Calculated properties

With DD-RSH-CAM, we obtain for ZnAl2Se4 (zinc aluminum selenide) (No. 166) a theoretical smallest direct gap of 2.525 eV. When ZnAl2Se4 (I-4) is measured, the band gap is 3.68 eV (single crystal, 10 K, direct, from A exciton series limit, E||c, excitonic reflection spectra).

Calculations on ordered Rb0.5K2.5As (No. 156) with hybrid DFT (HSE06) yield a theoretical smallest direct gap of 0.758 eV.

With hybrid DFT (HSE06), we obtain for CsBiSSe (R3m) (-0.8% biaxial strain in the (0001) plane) a theoretical smallest direct gap of 2.265 eV, an energy relative to the unstrained cell of 0.884 meV/atom and a mean in-plane stress, positive in tension of -0.555 GPa.

Calculations on RhBa3C3N3 (No. 176) with HSEsol yield a theoretical smallest direct gap of 1.558 eV.

With DFT (LDA), we obtain for α-tungsten hexachloride a theoretical smallest direct gap of 1.744 eV.

With HSEsol, we obtain for K2CaI4 (No. 12) a theoretical smallest direct gap of 4.620 eV and a hole mass (harmonic mean over directions) of 0.886 m_e.

With DFT (LDA), we obtain for Ga3AlP2As2 (No. 8) (remark: doubtful: the result may owe much to the strain of another method's geometry) a theoretical smallest direct gap of 1.080 eV.

Calculations on SnBaO2Br2 (No. 99) with hybrid DFT (HSE06) yield a theoretical smallest direct gap of 0.839 eV.

With HSE06@PBE, we obtain for β-berlinite (aluminium phosphate) (under biaxial strain of -2% in the (0001) plane) a theoretical smallest direct gap of 7.477 eV.

Calculations on Al2Se3 (Pna21) (+1.6% uniaxial strain along [100], other dimensions held) with hybrid DFT (HSE06) yield a theoretical smallest direct gap of 1.757 eV. As measured, unstrained Al2Se3 (defect wurtzite, P63mc) has a band gap of 3.1 eV (300 K).

Calculations on TlIrNbLi (No. 216) with DFT (r2SCAN) yield a theoretical smallest direct gap of 1.244 eV.

Calculations on Cs2SiS3 (No. 12) (+2% [100] uniaxial strain) with EV93 yield a theoretical smallest direct gap of 3.384 eV.

Calculations on C10H8N6 (No. 4) with HISS yield a theoretical smallest direct gap of 5.304 eV.

Calculations on XeC2O4F2 (No. 12) (at p = 1.5 GPa) with RS-DDH yield a theoretical smallest direct gap of 6.999 eV.

Calculations on HgMgGe2P4 (No. 82) (+2.4% [001] uniaxial strain) with DFT (r2SCAN) yield a theoretical smallest direct gap of 1.361 eV.

Calculations on MgGeO3 (P4mm) (on the lattice of MgTiO3) with DFT (r2SCAN) yield a theoretical smallest direct gap of 1.484 eV. Experimentally, unstrained MgGeO3 (Pbca) has an optical gap of 5.68 eV (polycrystal, 295 K, diffuse reflectance).